{"formula": "LaPdZn2Si", "sg": "Imm2", "xc": "r2SCAN", "cell parameter a [Å]": 4.265, "b-axis lattice constant [Å]": 4.336, "unit cell dimension c [Å]": 10.17}
{"formula": "orthorhombic ordered RbCl0.2I0.8", "sg": "Immm, #71", "xc": "PET-OMat-S (machine-learned potential)", "G_VRH [GPa]": 5.21, "Young's modulus (Voigt–Reuss–Hill average) [GPa]": 13.25, "Poisson's ratio νH in the Hill approximation": 0.272, "polycrystalline P-wave velocity [km s⁻¹]": 2.261, "isotropic aggregate VS [km s⁻¹]": 1.265, "Debye temperature from elastic constants [K]": 114.1}
{"formula": "tetragonal Al2AuZr2(100) surface", "sg": "P4/mbm, #127", "case": "t_film = 16.4 Å", "xc": "PBEsol", "work function φ [eV]": 3.82}
{"formula": "MgZnO2", "sg": "P3m1", "case": "neutral Zn vacancy, 36-atom cell", "xc": "LDA", "calculated maximum gap around the Fermi energy [eV]": 1.824, "calculated HOMO-LUMO energy gap ΔEHL [eV]": 0.000, "experimental value": "MgZnO2 (alloy, P63mc): band gap = 4.5 eV (film)"}